DFT results

r2SCAN+D3(BJ) run on W₂V₂S₅Te₃ (Cm), (100) in-plane biaxial strain of -1.2% (remark: doubtful) finished: density of states within about 0.4 eV of the Fermi energy = 0.441 states/eV per atom
PET-OMAD-S (machine-learned potential) run on ZrSi₅C₆ (P3m1) finished: lowest zone-center optical phonon frequency (negative if imaginary) = -83.31 cm^-1
DFT (r2SCAN) run on W₂O₃Te₃ (Cmmm) finished: density of states within about 0.2 eV of the Fermi energy = 0.422 states/eV per atom
DFT (r2SCAN) run on GeAsSe, sheet finished: unit-cell edge length a = 5.068 angstrom, unit-cell parameter b = 10.25 angstrom, average nearest-neighbor distance ⟨d_NN⟩ = 2.395 angstrom, thickness t measured between outermost atomic centres = 3.381 angstrom
MACE-MPA-0 (machine-learned potential) run on hexagonal Mg₂Ni, (101̄0) in-plane biaxial strain of +0.75% finished: volume per atom = 17.5 Å³ per atom [lab value: unstrained Mg2Ni (P6222): volume = 17.25 Å³/atom (diffraction)]
DFT (LDA) run on W₃CrB₈ (P3m1) finished: calculated energy band gap = 0.00 eV
HSEsol run on CuAlO₂ (I4mm), at 8 GPa finished: calculated energy band gap = 0.00 eV
PET-OMat-S (machine-learned potential) run on Hf2ZrNbO8 (P-4m2), -1.2% biaxial strain in the (001) plane finished: energy relative to the unstrained structure = 5.526 meV per atom, mean in-plane stress (negative in compression) = -6.680 GPa
DFT-PBE run on BaAuFeAs2 (F222) finished: calculated energy band gap = 0.00 eV
DFT-PBE run on Pt₂Bi (P4/nmm), (100) in-plane biaxial strain of +1% finished: density of states within about 0.2 eV of the Fermi energy = 0.506 states/eV per atom, energy relative to the unstrained structure = 0.620 meV per atom, mean in-plane stress (negative in compression) = 0.401 GPa
HSE06@PBE run on PbCd₅SeTe₅ (P3m1) finished: calculated energy band gap = 1.07 eV
HSE06@PBE run on SnWO5 (I4mm) finished: calculated energy band gap = 4.06 eV
PET-MAD-S 1.6+D3(BJ) (machine-learned potential) run on InGaS₂ (P6₃mc), (0001) in-plane biaxial strain of +3% finished: volume per atom = 24.8 Å³ per atom
HSEsol run on Ru₂GeSi (P2₁) (remark: doubtful: the step to a band edge, which was taken from another method's bands, may not hold here) finished: calculated energy band gap = 0.64 eV [lab value: RuSi0.5Ge0.5 (alloy, P213): band gap = 0.2 eV (electrical transport)]
DFT-PBE run on In₂Ga₂SeTe₃ (Fmm2), (001) in-plane biaxial strain of -1.2% finished: distance from Ga to its farthest first-shell neighbor = 2.686 angstrom, ε_⊥ (normal to the (001) plane) = 0.739 %
DFT-PBE run on CaHfO₂S (P4/mmm), at 3 GPa finished: c33 = 202.0 GPa, c44 = 36.85 GPa
GFN1-xTB (tight binding) run on SiGe (P6₃/mmc), -1.2% strain applied along the [112̄0] axis (remark: doubtful: the gap is so narrow that the bands may be crossed or inverted) finished: calculated energy band gap = 0.12 eV [lab value: Si0.5Ge0.5 (alloy, amorphous): optical gap = 1.43 eV (film, hydrogenated a-Si,Ge:H, about 50 at.% Ge, magnetron sputtered, Tauc plot)]
PBE+D3(BJ) run on W₃MoS₈ (Imm2), -2% strain applied along the [100] axis finished: unit-cell edge length a = 3.090 angstrom, unit-cell parameter b = 24.29 angstrom, lattice constant c = 5.483 angstrom, mass density = 7.297 g cm⁻³, average nearest-neighbor distance ⟨d_NN⟩ = 2.395 angstrom, minimum first-shell distance around W = 2.395 angstrom
DFT-PBEsol run on SrAl₂TiO₆ (P4/mmm) finished: volume per atom = 9.8 Å³ per atom
CHGNet 0.3.0 (machine-learned potential) run on HfTiNb₂C₂N₂ (P3m1), -1% strain applied along the [112̄0] axis finished: energy relative to the unstrained structure = 0.702 meV per atom, uniaxial stress (tension positive) = -1.932 GPa
WC run on cubic perovskite PbHfO₃ finished: volume per atom = 14.0 Å³ per atom [lab value: PbHfO3 (Pbam): volume = 14.10 Å³/atom (100 K, diffraction)]
DFT-PBE run on Au2PdSn (P-6m2) (remark: doubtful) finished: Fermi velocity averaged over the Fermi surface = 7.261 10⁵ m/s
DFT (LDA) run on Pt₂Pd₂GeSi₃ (Pm), (001) biaxial strain, ε_∥ = -4.5%, ε_⊥ = 0 (remark: doubtful) finished: energy relative to the unstrained structure = 87.37 meV per atom
DFT-PBE run on HfOs₂ Laves phase finished: volume per atom = 16.8 Å³ per atom
PET-OMAD-S (machine-learned potential) run on GaHg (P2₁3), +2% strain applied along the [001] axis (remark: doubtful) finished: energy relative to the unstrained structure = -5.257 meV per atom, uniaxial stress (tension positive) = -1.254 GPa
DFT-PBEsol run on CeB3C3 (R3m), +3% biaxial strain in the (0001) plane, other dimensions held finished: average nearest-neighbor distance ⟨d_NN⟩ = 1.693 angstrom, minimum first-shell distance around B = 1.543 angstrom, distance from B to its farthest first-shell neighbor = 1.620 angstrom
DFT-PBE run on Hf₂Cd (I4/mmm) finished: mass density = 11.83 g cm⁻³, average nearest-neighbor distance ⟨d_NN⟩ = 3.072 angstrom, unit-cell edge length a = 3.096 angstrom, lattice constant c = 13.75 angstrom, average of the 8 shortest interatomic distances from the Cd site = 3.161 angstrom [lab value: a = 3.27, c = 11.88 Å (MoSi2 type)]
rev-vdW-DF2 run on CrTaTe4 (P2/m), spins ferromagnetic finished: ΔH_f = -0.22 eV per atom
rVV10 run on CrNbS₄ (P6̄m2), (0001) in-plane biaxial strain of -1% (remark: doubtful) finished: ε_⊥ (normal to the (0001) plane) = 0.448 %
r2SCAN+rVV10 run on SnZnO₂ (P4mm) (remark: doubtful) finished: lattice constant c = 4.569 angstrom
DFT (r2SCAN) run on CuH2AsO4 (Pna21), -1% uniaxial strain along [010] finished: calculated energy band gap = 0.39 eV
r2SCAN+rVV10 run on GeTiO₃, nanosheet finished: electron affinity (EA) = 4.09 eV